DFT results

crystal  space group  case  experiment  method  remark  result
TbCuW2O8  P-1  -  -  r2SCAN meta-GGA  -  ρ_calc 8.04 g/cc; energy relative to competing phases 19 meV/atom
tantalum trisulfide(100) slab  C2/m  -  -  r2SCAN meta-GGA  -  E_vac − E_F 4.65 eV
YZr₃Ir₂(010) slab  Pmc2₁  -  -  the study of adsorption in HSE06 (starting from r2SCAN's structures)  -  energy of adsorption of CO from the Heyd–Scuseria–Ernzerhof (HSE06) functional -2.514 eV
Mg₅Ti₁₃O₃₀(010) slab  Pm  -  -  r2SCAN meta-GGA  -  surface energy γ 1.05 J m-2
La₇GaNb₂₄O₇₂  Cm  -  -  r2SCAN meta-GGA  -  mean atomic volume 14.0 Å³/atom
SrTiSi₃O₉(10-10) slab  P-6c2  -  -  r2SCAN meta-GGA  may be polar  surface energy γ 1.42 J m-2
AgMg₂F₅  Cmcm  -  -  r2SCAN meta-GGA  -  mean atomic volume 12.4 Å³/atom
LiPd₆As  P4/mmm  -  -  r2SCAN meta-GGA  -  bulk modulus K 147 GPa
α-SrSiO3  C2/c  interstitial Br  -  r2SCAN, against HSE06's band edges  -  donor level below the CBM 4.97 eV; E_A − E_V 2.01 eV; depth of the defect's deepest level from the nearer band edge 2.01 eV
RaTaSe3  P63/mmc  (11-20) surface  -  r2SCAN+rVV10  -  E_vac − E_F 3.84 eV
Ta16AlC8As7  P-6m2  -  -  r2SCAN meta-GGA  -  mean atomic volume 14.2 Å³/atom
MoRe₂Se₄  P1  -  -  r2SCAN+rVV10  -  ρ_calc 8.83 g/cc; energy relative to competing phases 9 meV/atom; cohesive energy per atom 5.23 eV atom⁻¹
InSbS₃  Cmc2₁  -  -  r2SCAN+rVV10  -  calculated band gap 0.80 eV
RhZn  Pm-3m  interstitial F  -  r2SCAN meta-GGA  -  F binding energy (one added atom) -0.84 eV; relaxation volume Ω_rel of an interstitial fluorine atom 15.2 Å^3; difference in total cell magnetic moment (with minus without one interstitial F atom) 0.00 μB
AlGeTe  R-3m  -  -  an optimally tuned hybrid (PBE-based)  -  tuned SR EXX fraction 25.3 %; WF spread Ω for the orbital used to tune the hybrid 2.27 Å²
Zr₃N  R-3c  -  -  r2SCAN meta-GGA  -  ΔH_f -1.02 eV atom⁻¹
Ga2TeS  P-6m2  -  -  r2SCAN+rVV10  -  shear modulus 20 GPa; Young's modulus (Y) 48 GPa
niobium digermanide(11-21) slab  P6₂22  -  -  r2SCAN meta-GGA  -  adsorption energy of intact H₂O (r²SCAN) -0.95 eV
Pt2Si  I4/mmm  dilute Pd solute  -  r2SCAN meta-GGA  -  Pd solution enthalpy -0.77 eV; heat of solution of palladium at its solubility limit 0.09 eV; V(cell with one Pd solute) − V(pristine cell) -0.2 Å^3; E_bind(Pd–vac) -0.01 eV
Ca₂Cu  Pnma  -  -  rev-vdW-DF2  -  mean atomic volume 29.4 Å³/atom
nickel tantalate  P4₂/mnm  -  ordered moment = 1.93 μB (tri-rutile, for Ni, 2 K, neutron powder diffraction)  r2SCAN meta-GGA  -  maximum local magnetic moment 1.66 μB; net magnetization 0.00 T; energy of the lowest non-ferromagnetic order relative to the ferromagnetic state -7 meV per magnetic atom
MgAl2Si2  P-3m1  -  -  r2SCAN meta-GGA  -  ΔH_f -0.02 eV atom⁻¹
Cu8In7RhSe8S8  C2  (11-1) surface  -  r2SCAN meta-GGA  -  surface energy γ 0.47 J m-2
Sr(C3HO4N4)2·4H2O  C2/c  (110) surface  -  band alignment in G0W0 (on r2SCAN's bands)  about 0.8 eV more on a face of like energy  G0W0 ionization potential of the most stable surface 8.22 eV; depth of the G0W0 conduction band minimum below the vacuum level at the most stable surface 3.82 eV